Simulation summary

- Hf4InGe in Cmmm: r2SCAN meta-GGA volume 20.5 A^3/atom
- In4S2Se3Te in Pm, P = 3 GPa: r2SCAN+D3(BJ) volume 24.5 A^3/atom
- rock-salt ZnS in Fm-3m: AM05 volume 15.8 A^3/atom [experiment: ZnS (4-layer polytype, P63mc): volume 19.81 Å³/atom (diffraction)]
- ScTiFe2 in P4/mmm: PET-OMat-S (machine-learned potential) volume 14.0 A^3/atom
- rhombohedral LaOF in R-3m: r2SCAN+D3(BJ) volume 15.8 A^3/atom [experiment: volume 15.96 Å³/atom (diffraction)]
- C14H10Br4FeS9 in P-1: PET-OMat-S+D3(BJ) (machine-learned potential) volume 15.8 A^3/atom [experiment: volume 16.32 Å³/atom (296 K, diffraction)]
- CGe4Si4Sn in I-4m2: GFN1-xTB (tight binding) volume 20.9 A^3/atom
- Cs3NaS4 in Immm: DFT (PBEsol) volume 33.6 A^3/atom
- chalcopyrite BCuSe2: HSE06 hybrid DFT volume 17.0 A^3/atom
- In2O4Pb in Fd-3m: BEEF-vdW volume 16.0 A^3/atom
- Mg2Pt3Sc2 in R-3m, +1.5% biaxial strain parallel to (0001): r2SCAN meta-GGA volume 18.8 A^3/atom
- AsF6Na2Rb in Fm-3m: MS-PBEl volume 20.5 A^3/atom
- Au3BaSr in Amm2, P = 4 GPa: DFT (PBEsol) volume 25.8 A^3/atom
- O6PdTa2 in P42/mnm: SevenNet-0 (machine-learned potential) volume 12.4 A^3/atom
- LiNbRhTl in F-43m: sX-LDA volume 15.5 A^3/atom
- C6H7N3OS in P21/c, P = 4 GPa: DFT-LDA volume 8.2 A^3/atom [experiment: C6H7N3OS (P21/c) at ambient pressure: volume 9.96 Å³/atom (294 K, diffraction)]
- RuCuAl4 in C2/m: r2SCAN meta-GGA volume 13.8 A^3/atom
- Se2Te2TiZr in P-3m1: r2SCAN+rVV10 volume 26.1 A^3/atom
- Cu4ZnCdSi2S4Se4 in P1, -0.5% uniaxial strain along [010]: DFT (PBEsol) volume 19.7 A^3/atom
- Cu3AsS4 in P-43m: r2SCAN meta-GGA volume 18.2 A^3/atom [experiment: Cu3AsS4 (Pmn21): volume 18.37 Å³/atom (diffraction)]
- H6InTl in Fm-3m: SevenNet-0 (machine-learned potential) volume 14.3 A^3/atom
- As2Ga2PSb in Imm2: DFT (PBEsol) volume 25.1 A^3/atom
- Br2Cl4Na2Te in I4/mmm: vdW-DF-cx volume 29.3 A^3/atom
- AgCa4N2Sn in Amm2: PET-OMAD-S (machine-learned potential) volume 20.5 A^3/atom
- thoreaulite (O6SnTa2): DFT (PBEsol) volume 12.9 A^3/atom [experiment: O6SnTa2 (Cc): volume 12.85 Å³/atom (diffraction)]
- LuAu2 in P6/mmm, +3.6% uniaxial strain along [0001]: OFR2 volume 20.5 A^3/atom
- Al4As4InP in R3m: MACE-MPA-0 (machine-learned potential) volume 23.8 A^3/atom
- B5PN2Sb2 in Imm2: DFT (PBEsol) volume 11.3 A^3/atom
- C14H24CoN2O15As4 in C2/c: rVV10 volume 10.3 A^3/atom
- O7P4Se in P-1, P = 4 GPa: rev-vdW-DF2 volume 13.2 A^3/atom
- Bi2P2Ti3Zr in P3m1: HSE06 hybrid DFT volume 19.2 A^3/atom
- AsIn5Sb2SnTe in P1, +1% biaxial strain parallel to (001): r2SCAN meta-GGA volume 34.7 A^3/atom